Calculated properties

r²SCAN+SOC run on Hg3Mg2S4Se (R3m) finished: energy of formation = -0.80 eV/atom
r²SCAN+SOC run on ZrMgBaSe4 (P4/nbm), +2.4% biaxial strain in the (001) plane finished: volume = 33.9 Å³/atom
DFT (PBEsol) run on TiSiC2 (R3m) finished: energy of formation = -0.09 eV/atom
BEEF-vdW run on GaMg2Si (C2) finished: volume = 19.6 Å³/atom
DFT (PBEsol) run on Ca4MgSe5 (R-3m) finished: elastic constant C13 = 34.84 GPa, elastic constant C33 = 93.90 GPa, elastic constant C44 = 40.70 GPa, Poisson's ratio (Hill average) = 0.237, longitudinal speed of sound in a polycrystal = 5.027 km/s, transverse speed of sound in a polycrystal = 2.953 km/s
BLYP run on Ga3La2Ca (P4/mmm) finished: density of states within about 0.2 eV of the Fermi level = 0.841 states/eV per atom
r2SCAN meta-GGA run on MgLiFrTeSe (C2221) (remark: doubtful) finished: hole mass (harmonic mean over directions) = 1.466 m_e
r2SCAN meta-GGA run on AuSrAs (P63/mmc) finished: density = 8.017 g/cm³, mean distance to the nearest neighbour = 2.847 Å, lattice constant a = 4.488 Å, lattice constant c = 8.535 Å, mean distance from the Au site to its 3 nearest neighbours = 2.591 Å
SevenNet-0 (machine-learned potential) run on NaAgPtF6 (P312) finished: volume = 15.4 Å³/atom
DFT (PBEsol) run on ordered Hf0.5Ti1.5Zn (P-3m1), on the lattice of HfTi3Al2 finished: net moment = 0.17 μB/atom
DFT (PBEsol) run on SnInSrH (P3m1) finished: lowest optical phonon at the zone centre (negative if imaginary) = 95.63 cm⁻¹
HSE12s run on Ag2Cu2MgSr (P-3m1), on the lattice of SrMgCu2Zn2 finished: computed band gap = 0.00 eV
PBEsol+DMFT run on TaV2WC4 (R3m) finished: computed band gap = 0.00 eV
LAK run on γ-CuI (F-43m) finished: volume = 29.2 Å³/atom; vs expt.: volume = 27.74 Å³/atom (diffraction)
DFT-LDA run on ordered Sc0.25Al0.75N (P3m1), +1% biaxial strain in the (0001) plane, other dimensions held finished: computed band gap = 3.00 eV
r2SCAN meta-GGA run on Ir4Fe (I4/m) (remark: not the ground state) finished: volume = 13.9 Å³/atom